Q: What does DFT-r2SCAN give for a sheet of rhombohedral GeBiSbTe4 (space group R3m) (1L) (remark: doubtful: it includes the strain energy of another functional's geometry)?
A: The ΔEf is -0.12 eV/atom.

Task: estimate the DFT-PBE result for trigonal BaCd2CTe (space group P3m1).
Answer: ΔEf 0.04 eV/atom

Task: estimate the PBEsol+D3(BJ) result for a sheet of BiSbSeTe2 (space group P2/m) (1 layer) (remark: doubtful: it includes the strain energy of another functional's geometry).
Answer: ΔEf -0.10 eV/atom

Q: What does DFT-PBEsol give for tetragonal Cs2PbGeIBr5 (space group I4mm)?
A: The ΔEf is -1.29 eV/atom.

Q: What does DFT-r2SCAN give for orthorhombic YSc2N3 (space group Cmcm)?
A: The ΔEf is -1.98 eV/atom.

Q: What does PW91 give for orthorhombic CoNiRuSi6 (space group Imm2) (remark: doubtful: it includes the strain energy of another functional's geometry)?
A: The ΔEf is -0.35 eV/atom.

Task: estimate the RPBE result for triclinic HZn2PO5 (space group P-1) (remark: doubtful: it includes the strain energy of another functional's geometry).
Answer: ΔEf -1.57 eV/atom

Q: What does DFT-PBEsol give for tetragonal MgSc2Ga2 (space group P4/mbm)?
A: The ΔEf is -0.54 eV/atom.

Task: estimate the DFT (LDA) result for geikielite (MgTiO3) (space group R-3) (remark: doubtful: it includes the strain energy of another functional's geometry).
Answer: ΔEf -3.30 eV/atom
When it is measured, the formation enthalpy is -1572.6 kJ/mol (geikielite, 298.15 K).

Q: What does DFT-r2SCAN give for orthorhombic ordered Sr3Si0.5Ge0.5O (space group Imm2) (remark: doubtful: it includes the strain energy of another functional's geometry)?
A: The ΔEf is -1.53 eV/atom.

Task: estimate the PBE+D3(BJ) result for a sheet of hexagonal TaTe2 (space group P6_3mc) (1L).
Answer: ΔEf -0.16 eV/atom

Q: What does DFT-PBE give for monoclinic ZnSnPAs (space group Cc)?
A: The ΔEf is -0.20 eV/atom.

Task: estimate the DFT-PBE result for monoclinic GaAl5Sb4As2 (space group Pm).
Answer: ΔEf -0.25 eV/atom

Task: estimate the DFT-PBE result for In4GaAlAsP5 (space group Cm).
Answer: ΔEf -0.30 eV/atom

Q: What does MACE-MPA-0 (machine-learned potential) give for MnGe (space group P213)?
A: The ΔEf is -0.16 eV/atom.

Task: estimate the rVV10 result for rhombohedral ordered Sn0.2Ge0.8S0.2Te0.8 (space group R3m).
Answer: ΔEf -0.21 eV/atom

Q: What does DFT (LDA) give for monoclinic Zr2NiP (space group P2_1/m) (remark: doubtful: it includes the strain energy of another functional's geometry)?
A: The ΔEf is -1.06 eV/atom.

Task: estimate the PET-OMat-S (machine-learned potential) result for monoclinic TiVCo2Si2 (space group P2_1/m).
Answer: ΔEf -0.71 eV/atom

Task: estimate the r2SCAN+D3(BJ) result for monoclinic ordered WS0.25Se1.75 (space group Cm).
Answer: ΔEf -0.66 eV/atom

Task: estimate the DFT-PBE result for gamma-Li3BN2 (remark: doubtful: it includes the strain energy of another functional's geometry).
Answer: ΔEf -0.81 eV/atom
In the lab, Li3BN2 (P42/mnm) shows a formation enthalpy of -534.5 kJ/mol (high-temperature oxide melt drop solution calorimetry).

Q: What does DFT-PBE give for W2AlSi3 (space group P4mm)?
A: The ΔEf is -0.29 eV/atom.

Q: What does SevenNet-l3i5+D3(BJ) (machine-learned potential) give for monoclinic ordered ScGe2Ta0.5Nb0.5O8 (space group C2)?
A: The ΔEf is -2.39 eV/atom.

Q: What does DFT (LDA) give for rhombohedral ordered PbS0.5Se0.5 (space group R-3m) (remark: doubtful: it includes the strain energy of another functional's geometry)?
A: The ΔEf is -0.56 eV/atom.

Q: What does DFT (LDA) give for cubic Sc8Cu3AgAl4 (space group Pm-3m)?
A: The ΔEf is -0.35 eV/atom.

Q: What does MACE-MPA-0 (machine-learned potential) give for orthorhombic Ca3MgCdO5 (space group Imm2)?
A: The ΔEf is -2.61 eV/atom.

Q: What does MACE-MPA-0 (machine-learned potential) give for monoclinic Co4MnW3P4 (space group Pm)?
A: The ΔEf is -0.51 eV/atom.

Q: What does PBE+D3(BJ) give for a sheet of MoSSe (space group P63mc) (1 layer)?
A: The ΔEf is -0.74 eV/atom.

Q: What does WC give for a sheet of ordered GaTe0.125Se0.375S0.5?
A: The ΔEf is -0.58 eV/atom.

Q: What does PBE+D3(BJ) give for HfSnS2Se2 (space group Pm)?
A: The ΔEf is -0.92 eV/atom.

Task: estimate the DFT-r2SCAN result for chalcopyrite LiInSe2 (space group I-42d).
Answer: ΔEf -1.05 eV/atom

Q: What does DFT (LDA) give for tetragonal Ni2B (space group I4/mcm) (remark: doubtful: it includes the strain energy of another functional's geometry)?
A: The ΔEf is -0.32 eV/atom.
In the lab, it shows a formation enthalpy of -63.8 kJ/mol (tetragonal, 298 K).

Q: What does DFT-PBE give for orthorhombic ordered Sn0.125Si0.375Ge0.5 (space group Amm2)?
A: The ΔEf is 0.07 eV/atom.